[PBE0] Pd2Si (P-62m): magnetic moment = 0.00 μB per atom
[HSEsol] CoNb2O6 (Pbcn): magnetic moment = 0.33 μB per atom
[LDA] CuAl2O4 (Fd-3m): magnetic moment = 0.14 μB per atom
[r2SCANh] CoF2 (P42/mnm) (remark: in its own antiferromagnetic order): magnetic moment = 0.00 μB per atom
[AM05] TiNiSb (F-43m): magnetic moment = 0.00 μB per atom
[optB86b-vdW] kosmochlor (NaCrSi2O6) (remark: in its own antiferromagnetic order): magnetic moment = 0.00 μB per atom
[PBE+D3] huntite-type GdFe3(BO3)4 (remark: D3 may have made this false; in its own antiferromagnetic order): magnetic moment = 0.00 μB per atom
[SCAN] AlB2-type VB2: magnetic moment = 0.00 μB per atom
[r2SCAN+D4] BaCoF4 (Cmc21) (remark: in its own antiferromagnetic order): magnetic moment = 0.00 μB per atom
[BEEF-vdW] anti-NiAs-type CrH: magnetic moment = 0.00 μB per atom
[MS2] CeB4 (P4/mbm) (remark: in its own antiferromagnetic order): magnetic moment = 0.00 μB per atom
[HSEsol] URu2Si2 (I4/mmm): magnetic moment = 0.52 μB per atom
[AM05] Ni2NbAl (Fm-3m): magnetic moment = 0.00 μB per atom
[r2SCAN0] CoB (Pnma): magnetic moment = 0.55 μB per atom
[vdW-DF-cx] MnGa4 (Im-3m) (remark: in its own antiferromagnetic order): magnetic moment = 0.00 μB per atom
[MS2] hcp Tm (P63/mmc) (remark: 4f moments left out): magnetic moment = 0.00 μB per atom; vs observed: saturation moment per atom = 7.14 μB (low-temperature saturation magnetization)